WC predicts that a neutral vacant Ca site (VCa) in calcite (CaCO$_{3}$) (40 atoms per supercell) has a calculated widest gap near the Fermi level of 5.045 eV and a calculated gap between filled and empty levels of 0.000 eV.
AM05 predicts that Cu substituting for Mg (6-fold site) in Mg3Sb2 (P-3m1) (under -1.5% of biaxial strain in the (0001) plane, 1 in 27) has a calculated widest gap near the Fermi level of 0.230 eV and a calculated gap between filled and empty levels of 0.000 eV. Experiment gives undoped Mg3Sb2 (hexagonal, P-3m1) a band gap of 0.82 eV.
DFT-LDA gives Zn replacing Ga (ZnGa) (site 2 of 4) in ordered Ga$_{0.5}$Al$_{0.5}$N (P3m1) (x_Zn = 8.33%) a calculated widest gap near the Fermi level of 2.380 eV and a calculated gap between filled and empty levels of 0.000 eV.
PBE+D3(BJ) predicts that Nb replacing W (NbW) in MoWSe$_{3}$Te (P3m1) (substitution level 1/4) (remark: doubtful: the moment doesn't fit the electron count, so bands are partly filled on this k-mesh) has a calculated widest gap near the Fermi level of 0.400 eV and a calculated gap between filled and empty levels of 0.000 eV.
GGA-PBEsol predicts that Bi replacing Ge (BiGe) (site 2 of 2) in SnGeSiN$_{4}$ (Pm) (substitution level 1/4) has a calculated widest gap near the Fermi level of 0.640 eV and a calculated gap between filled and empty levels of 0.000 eV.
HSEsol predicts that a neutral vacant N site (VN) (site 1 of 4) in α-Si$_{3}$N$_{4}$ (P31c) (28 atoms per supercell) has a calculated widest gap near the Fermi level of 1.808 eV, a calculated gap between filled and empty levels of 1.302 eV, a net spin moment of the cell of 1 μB and a largest spin moment on one atom of 0.223 μB. Experimentally, undoped Si3N4 (P31c) has an optical gap of 5.6 eV (powder, diffuse reflectance edge).
r²SCAN predicts that Te replacing Cl (TeCl) in monoclinic KO$_{3}$Cl (P2$_{1}$/m) (substitution level 1/8) has a calculated widest gap near the Fermi level of 4.487 eV and a calculated gap between filled and empty levels of 1.032 eV. Measurements on undoped KO3Cl (P21/m) find a band gap of 8.0 eV (reflection and photoemission yield spectra).
HSE gives Zr replacing Lu (Zr$_{Lu}$) (site 2 of 2) in VNbLu$_{2}$O$_{8}$ (I-4) (substitution level 1/4) a calculated widest gap near the Fermi level of 2.188 eV, a calculated gap between filled and empty levels of 0.839 eV, a net spin moment of the cell of 1 μB and a largest spin moment on one atom of 0.710 μB.